Computed values

compound & symmetry & case & functional & resistivity ρ at 300 K [μΩ cm] & experiment \\
\hline
HfNb3Mo2N6 & P3m1 & - & r²SCAN & 100.7 & - \\
NbSiAs & No. 129 & -3% biaxial strain in the (110) plane, other dimensions held & r²SCAN & 31.1 & unstrained NbSiAs (P4/nmm): resistivity = 410 μΩ cm (300 K) \\
Hf$_3$TiCN$_3$ & No. 71 & - & r²SCAN & 18.0 & - \\
ScHfO & P4/nmm & - & r²SCAN & 81.6 & - \\
Ir$_2$CoAl$_3$ & No. 164 & - & r²SCAN & 4.1 & - \\
rutile-type osmium dioxide & - & - & GGA-PBEsol & 29.5 & resistivity = 60 μΩ cm (single crystal, 300 K, approximate value) \\
TaSi2 & P4/nmm & - & GGA-PBEsol & 20.7 & TaSi2 (hexagonal, P6222): resistivity = 46.1 μΩ cm \\
Sr$_2$NiSi$_3$ & No. 25 & - & r²SCAN & 29.5 & - \\
NbW$_3$RuC$_5$ & No. 156 & - & GGA-PBEsol & 39.9 & - \\
Ta$_2$VN$_3$ & No. 46 & - & r²SCAN & 15.1 & - \\
NiAgTe & No. 216 & - & GGA-PBEsol & 16.0 & - \\
Mg$_3$Pd$_2$Ag$_3$ & No. 189 & - & GGA-PBEsol & 5.2 & - \\